RhCuAg2Co2 in C2/m
functional: r2SCAN meta-GGA
heat of formation: 0.25 eV per atom

AuCu3Sn4 in C2/m, -1.6% biaxial strain in the (100) plane
functional: DFT (PBEsol)
DOS within ~0.2 eV of E_F: 0.314 states/eV per atom
strain energy per atom: 5.620 meV/atom
half-trace of the in-plane stress tensor (compression negative): -2.863 GPa

Au3Cu2La2 in C2/m, under an applied pressure of 3 GPa
functional: WC
DOS within ~0.2 eV of E_F: 0.593 states/eV per atom

Cd6Be2Se5Te3 in P3m1
functional: HSE06 hybrid DFT
calculated minimum vertical band gap: 0.943 eV

Fe6PtPd in Cm
functional: DFT (PBEsol)
lattice parameter a: 10.39 Å
b-axis lattice constant: 7.338 Å
c: 8.211 Å
density: 10.68 g/cm^3
mean NN distance: 2.588 Å
lattice angle β of the conventional cell: 108.4 deg

C18H12AuS12 in P-1
functional: r²SCAN+D3(BJ)
DOS within ~0.4 eV of E_F: 0.122 states/eV per atom

NpP in P6_3/mmc
functional: r2SCAN meta-GGA
remark: doubtful: it relaxed to a cell whose proportions differ from the given one's by over 8%
heat of formation: -1.34 eV per atom

AlMg2Si2 in Immm, uniaxial [010] strain of +1.6%
functional: DFT-LDA
DOS within ~0.2 eV of E_F: 0.340 states/eV per atom
strain energy per atom: 2.513 meV/atom
σ (uniaxial, tension positive): 2.297 GPa

TiCaSeO6 in P312
functional: HSE06 hybrid DFT
cell volume per atom: 12.0 Å3/atom

AlNiCoNb in P4/nmm
functional: SevenNet-l3i5 (machine-learned potential)
energy relative to the ordered F-43m structure: -24.85 meV/atom

Cr4Al11 in P-1, at 12 GPa
functional: DFT (PBEsol)
calculated E_gap: 0.00 eV

As2S3 in P-1, uniaxial [010] strain of +1.5%
functional: PET-MAD-S 1.6+D3(BJ) (machine-learned potential)
cell volume per atom: 24.8 Å3/atom
measured: unstrained As2S3 (P-1): volume = 24.42 Å³/atom (diffraction)

ordered In0.25Al0.75P in Amm2, -1% isotropic strain within the (100) plane
functional: OFR2
strain energy per atom: 1.876 meV/atom
half-trace of the in-plane stress tensor (compression negative): -1.651 GPa

B3 MgSe
functional: DFT-LDA
cell volume per atom: 25.9 Å3/atom

PtZrSe2Te2 in P-3m1
functional: r²SCAN+D3(BJ)
heat of formation: -0.98 eV per atom

BaB2GeO6 in R-3
functional: r2SCAN meta-GGA
G_Hill: 53.38 GPa
Young's modulus (Voigt–Reuss–Hill average): 139.8 GPa
elastic stiffness coefficient c11: 290.4 GPa
elastic stiffness coefficient c12: 81.20 GPa
elastic stiffness coefficient c13: 88.27 GPa

CoCu7 in I4/mmm
functional: PET-OMat-S (machine-learned potential)
heat of formation: 0.08 eV per atom

PbZrO3 in Amm2
functional: HSE06 hybrid DFT
lattice parameter a: 4.129 Å
b-axis lattice constant: 5.877 Å
c: 6.014 Å
density: 7.885 g/cm^3
mean NN distance: 2.090 Å
shortest Zr nearest-neighbour distance: 2.011 Å
measured: a = 4.134, b = 5.89, c = 5.897 Å (diffraction, on the paper's own axes); PbZrO3 (Pbam): density = 8.3 g/cm³

Ag3Rb2CsAs2 in R-3m, (0001) biaxial strain, ε_∥ = -4.5%, ε_⊥ = 0
functional: TASK
calculated minimum vertical band gap: 1.881 eV

BaLuCuS2Se in Cmcm
functional: BLYP
harmonic mean of the directional hole effective masses: 0.581 m₀

ordered Sc2In0.5Ga0.5C in R-3m
functional: r2SCAN meta-GGA
calculated E_gap: 0.00 eV

Al4Ni5Mn in P4/mmm
functional: mBEEF
DOS within ~0.2 eV of E_F: 0.437 states/eV per atom
spin polarization near the Fermi level: -15.37 %
highest spin moment of any atom: 3.799 Bohr magnetons

K3AsP2 in C2/c, uniaxial [100] strain of +0.8%
functional: DFT-LDA
strain energy per atom: -0.090 meV/atom
σ (uniaxial, tension positive): -0.022 GPa

Na5HF4 in C2/m
functional: HSE06 hybrid DFT
cell volume per atom: 12.7 Å3/atom